Simulation summary

Calculations on MoSSe (space group No. 187) with PBE+D3(BJ) yield a mass per unit volume of 6.211 g/cm3 and an avg. NN distance r_NN of 2.464 Å.
With PBE, we obtain for HgZnTe2 (space group R3m) a mass per unit volume of 6.531 g/cm3, an avg. NN distance r_NN of 2.746 Å, a lattice constant a of 4.537 Å, a c of 44.60 Å and an avg. NN distance at the Te site (4 neighbors) of 2.784 Å.
With r2SCAN, we obtain for GeSiO4 (space group No. 150) (25% unlike-species pairs, P321 ordering) a mass per unit volume of 2.727 g/cm3 and an avg. NN distance r_NN of 1.659 Å.
Calculations on AgAlTe2 (space group No. 166) with PBE yield a mass per unit volume of 6.465 g/cm3, an avg. NN distance r_NN of 2.889 Å, a lattice constant a of 4.092 Å, a c of 20.72 Å and an avg. NN distance at the Ag site (6 neighbors) of 3.008 Å.
Calculations on Ba2TiSnO6 (space group No. 225) with PBE yield a mass per unit volume of 6.427 g/cm3, an avg. NN distance r_NN of 2.193 Å, a lattice constant a of 8.219 Å and an avg. NN distance at the Ti site (6 neighbors) of 2.001 Å.
With r2SCAN+rVV10, we obtain for VW3Se4Te4 (space group No. 156) a mass per unit volume of 8.560 g/cm3, an avg. NN distance r_NN of 2.591 Å, a lattice constant a of 3.428 Å, a c of 27.23 Å and an avg. NN distance at the V site (6 neighbors) of 2.588 Å.
With r2SCAN, we obtain for SrInMnO4 (space group I4mm) (remark: not the ground state) a mass per unit volume of 6.106 g/cm3, an avg. NN distance r_NN of 2.032 Å, a lattice constant a of 3.813 Å, a c of 12.02 Å and an avg. NN distance at the Mn site (6 neighbors) of 1.959 Å.
Calculations on zinc-blende ZnS (space group F-43m) (-1% biaxial strain in the (001) plane) with PBEsol yield a mass per unit volume of 4.249 g/cm3, an avg. NN distance r_NN of 2.313 Å, a shortest Zn nearest-neighbour distance of 2.313 Å, a longest Zn bond length in the first coordination shell of 2.313 Å and a strain component in the direction normal to (001) of 1.208 %. In the lab, unstrained ZnS (sphalerite, F-43m) shows a density of 4 g/cm³ (298 K).
Calculations on antifluorite Rb2S (space group Fm-3m) with PBEsol yield a mass per unit volume of 2.984 g/cm3, an avg. NN distance r_NN of 3.323 Å, a lattice constant a of 7.673 Å and an avg. NN distance at the S site (8 neighbors) of 3.323 Å. Experimentally, Rb2S (Fm-3m) has a density of 2.912 g/cm³ (C1) and a = 7.65 Å.
With PBEsol, we obtain for AuAg7InPb (space group No. 6) a mass per unit volume of 11.37 g/cm3, an avg. NN distance r_NN of 2.854 Å, a lattice constant a of 5.104 Å, a lattice constant b of 3.116 Å, a c of 11.78 Å and a lattice angle β of the conventional cell of 96.67 °.
Calculations on WNbS4 (space group P-6m2) with PBE+D3(BJ) yield a mass per unit volume of 6.230 g/cm3, an avg. NN distance r_NN of 2.435 Å, a lattice constant a of 3.224 Å, a c of 11.99 Å and an avg. NN distance at the Nb site (6 neighbors) of 2.449 Å.
Calculations on MgHgSe2 (space group No. 160) with PBE yield a mass per unit volume of 5.523 g/cm3, an avg. NN distance r_NN of 2.630 Å, a lattice constant a of 4.349 Å, a c of 21.08 Å and an avg. NN distance at the Hg site (4 neighbors) of 2.697 Å.
Calculations on PbCdTe2 (space group No. 8) with rev-vdW-DF2 yield a mass per unit volume of 7.418 g/cm3, an avg. NN distance r_NN of 2.985 Å, a lattice constant a of 12.97 Å, a lattice constant b of 4.363 Å, a c of 4.549 Å and a lattice angle β of the conventional cell of 90.07 °.
Calculations on FeNiP (space group No. 189) with PBE yield a mass per unit volume of 7.343 g/cm3, an avg. NN distance r_NN of 2.233 Å, a lattice constant a of 5.783 Å, a c of 3.408 Å and an avg. NN distance at the Fe site (11 neighbors) of 2.542 Å.
With PBE, we obtain for YScInN3 (space group No. 63) a mass per unit volume of 6.100 g/cm3, an avg. NN distance r_NN of 2.286 Å, a lattice constant a of 4.739 Å, a lattice constant b of 14.07 Å and a c of 4.748 Å.
With rev-vdW-DF2, we obtain for LuSBr (space group No. 59) a mass per unit volume of 5.775 g/cm3, an avg. NN distance r_NN of 2.683 Å, a lattice constant a of 3.923 Å, a lattice constant b of 5.257 Å, a c of 8.000 Å and an avg. NN distance at the Lu site (6 neighbors) of 2.691 Å. Experiment gives it a density of 5.67 g/cm³ (FeOCl type, X-ray density).
With PBE, we obtain for tetragonal HfO2 a mass per unit volume of 10.32 g/cm3, an avg. NN distance r_NN of 2.060 Å, a lattice constant a of 3.592 Å, a c of 5.250 Å and a shortest distance between hafnium and a neighbouring atom of 2.060 Å. When HfO2 (phase not stated) is measured, the density is 10.108 g/cm³ (X-ray diffraction).
Calculations on NiCu (space group No. 65) with PBEsol yield a mass per unit volume of 9.368 g/cm3, an avg. NN distance r_NN of 2.418 Å, a lattice constant a of 2.576 Å, a lattice constant b of 4.094 Å, a c of 4.110 Å and a shortest distance between nickel and a neighbouring atom of 2.418 Å.
With PBEsol, we obtain for L10 NiFe (initial structure: P4/mmm) a mass per unit volume of 8.847 g/cm3, an avg. NN distance r_NN of 2.466 Å, a lattice constant a of 2.466 Å, a c of 3.534 Å and a shortest distance between nickel and a neighbouring atom of 2.466 Å. Experimentally, it has a = 2.533, c = 3.582 Å (tetrataenite, X-ray diffraction). Experimentally, NiFe (tetrataenite, P4/mmm) has a density of 8.28 g/cm³.
With PBEsol, we obtain for MoAg (space group Cmme) a mass per unit volume of 10.57 g/cm3, an avg. NN distance r_NN of 2.675 Å, a lattice constant a of 3.159 Å, a lattice constant b of 4.407 Å, a c of 9.197 Å and an avg. NN distance at the Mo site (14 neighbors) of 2.908 Å.
With PBE, we obtain for FePtB (space group Fmmm) a mass per unit volume of 13.09 g/cm3, an avg. NN distance r_NN of 2.290 Å, a lattice constant a of 4.607 Å, a lattice constant b of 7.308 Å, a c of 7.889 Å and an avg. NN distance at the Pt site (15 neighbors) of 2.667 Å.
Calculations on KNbS3 (space group No. 160) with PBE yield a mass per unit volume of 3.131 g/cm3, an avg. NN distance r_NN of 2.513 Å, a lattice constant a of 6.932 Å, a c of 8.725 Å and a d_avg (S site to first-shell neighbours) of 2.280 Å.
Calculations on WAsBr (space group No. 187) with rev-vdW-DF2 yield a mass per unit volume of 9.450 g/cm3, an avg. NN distance r_NN of 2.639 Å, a lattice constant a of 3.149 Å, a c of 13.86 Å and an avg. NN distance at the W site (6 neighbors) of 2.639 Å.
Calculations on TaW2N3 (space group No. 187) with PBEsol yield a mass per unit volume of 15.94 g/cm3, an avg. NN distance r_NN of 2.189 Å, a lattice constant a of 2.875 Å, a c of 8.595 Å and an avg. NN distance at the W site (6 neighbors) of 2.187 Å.
With PBE, we obtain for Ir2Hg2O7 (space group Fd-3m) a mass per unit volume of 10.87 g/cm3, an avg. NN distance r_NN of 2.034 Å, a lattice constant a of 10.31 Å and an avg. NN distance at the Ir site (6 neighbors) of 1.960 Å.
With PBE, we obtain for RuCoNi2 (space group No. 216) a mass per unit volume of 9.602 g/cm3, an avg. NN distance r_NN of 2.498 Å, a lattice constant a of 5.768 Å and an avg. NN distance at the Ru site (8 neighbors) of 2.498 Å.
Calculations on Sc2GaAl2N5 (space group No. 160) with PBEsol yield a mass per unit volume of 3.878 g/cm3, an avg. NN distance r_NN of 1.945 Å, a lattice constant a of 3.236 Å, a c of 40.19 Å and an avg. NN distance at the Sc site (4 neighbors) of 2.054 Å.
With PBEsol, we obtain for Sn2SSe (space group No. 25) a mass per unit volume of 5.743 g/cm3, an avg. NN distance r_NN of 2.854 Å, a lattice constant a of 4.127 Å, a lattice constant b of 5.858 Å, a c of 4.167 Å and an avg. NN distance at the Sn site (6 neighbors) of 2.933 Å.
With PBE, we obtain for Na2TaAsO6 (space group No. 148) a mass per unit volume of 6.043 g/cm3, an avg. NN distance r_NN of 1.974 Å, a lattice constant a of 5.362 Å, a c of 13.17 Å and a d_avg (Na site to first-shell neighbours) of 2.501 Å.
With PBE+D3(BJ), we obtain for WVS4 (space group No. 187) a mass per unit volume of 5.937 g/cm3, an avg. NN distance r_NN of 2.373 Å, a lattice constant a of 3.146 Å, a c of 11.84 Å and an avg. NN distance at the W site (6 neighbors) of 2.404 Å.
Calculations on A15 Ta3Ge (space group No. 223) with PBE yield a mass per unit volume of 14.74 g/cm3, an avg. NN distance r_NN of 2.664 Å, a lattice constant a of 5.176 Å and an avg. NN distance at the Ta site (14 neighbors) of 3.008 Å. In the lab, Ta3Ge (Fe3P type, I-4) shows a density of 14.83 g/cm³ (X-ray density, X-ray powder diffraction).
Calculations on Fe7Co (space group No. 229) (+1% equibiaxial strain in (001)) with r2SCAN yield a mass per unit volume of 8.036 g/cm3, an avg. NN distance r_NN of 2.472 Å, a shortest Fe nearest-neighbour distance of 2.472 Å, a longest Fe bond length in the first coordination shell of 2.472 Å and a strain component in the direction normal to (001) of -1.448 %.